Calculations on B6NP5 (Pmm2) (-3% biaxial strain in the (001) plane) with hybrid DFT (HSE06) yield a calculated band gap of 1.47 eV.

With vdW-DF-cx, we obtain for Sr2CdPd4Sb3 (P-4m2) a calculated band gap of 0.00 eV.

Calculations on a 2D sheet of BiGaGeTe4 with WC yield a calculated band gap of 0.00 eV.

With optB88-vdW, we obtain for Ru3Ti5 (P4/mmm) (+2.4% biaxial strain in the (100) plane) a calculated band gap of 0.00 eV.

With LAK, we obtain for CN2Zr3 (P-3m1) a calculated band gap of 0.00 eV.

Calculations on Ge3SSe2 (Amm2) (+1.6% biaxial strain in the (001) plane) with vdW-DF-C09 yield a calculated band gap of 0.00 eV.

With hybrid DFT (HSE06), we obtain for Cd5HgS5Te (P3m1) a calculated band gap of 0.40 eV.

Calculations on NbCo4Pt (F-43m) (-1.5% biaxial strain in the (001) plane) with DFT-PBEsol yield a calculated band gap of 0.00 eV.

With DFT (r2SCAN), we obtain for Ru2NiAl (Fm-3m) (+0.5% biaxial strain in the (001) plane) a calculated band gap of 0.00 eV.

With DFT-PBEsol, we obtain for α-CoNaO2 (-0.5% uniaxial strain along [1-100]) a calculated band gap of 0.82 eV.

With DFT-PBEsol, we obtain for CaS2Sn (P4/mmm) a calculated band gap of 0.00 eV.

Calculations on Ca2FeO3Cl (P4/nmm) (+1% biaxial strain in the (001) plane) with DFT (r2SCAN) yield a calculated band gap of 0.00 eV. In the lab, unstrained Ca2FeO3Cl (P4/nmm) shows a band gap of 2.19 eV (ellipsometry).

Calculations on Ca8F8SeTe3 (C2/m) (on the lattice of Ca8Te3SeH8) with mBJ yield a calculated band gap of 2.90 eV.

Calculations on NaS2Ti (P-3m1) (at 15 GPa) with hybrid DFT (HSE06) yield a calculated band gap of 0.00 eV.

With hybrid DFT (HSE06), we obtain for ZrAu3S4 (P-43m) a calculated band gap of 0.00 eV.

Calculations on CaS3SrZn (Cmcm) with hybrid DFT (HSE06) yield a calculated band gap of 3.47 eV.

Calculations on GeNb2Si2Ti3V (Amm2) with HSE03 yield a calculated band gap of 0.00 eV.

Calculations on Mg4IrNiIn2 (P-6m2) with hybrid DFT (HSE06) yield a calculated band gap of 0.00 eV.

With PBEsol+D3(BJ), we obtain for Ag7Au2Sn3 (P3m1) a calculated band gap of 0.00 eV.

Calculations on C3SiZr8 (R-3m) (at 12 GPa) with DFT-PBEsol yield a calculated band gap of 0.00 eV.

With PBEsol+DMFT, we obtain for Ti3RuCoCu (I4/mmm) (-1.5% biaxial strain in the (001) plane) a calculated band gap of 0.00 eV.

With DFT-PBEsol, we obtain for Co2Fe2Ni2Pt (C2/m) a calculated band gap of 0.00 eV.

With hybrid DFT (HSE06), we obtain for PdAu6Sn (I4/mmm) a calculated band gap of 0.00 eV.

With HSE06+D3, we obtain for In4S2SeTe (P1) (Cm order with 50% unlike pairs) a calculated band gap of 1.43 eV.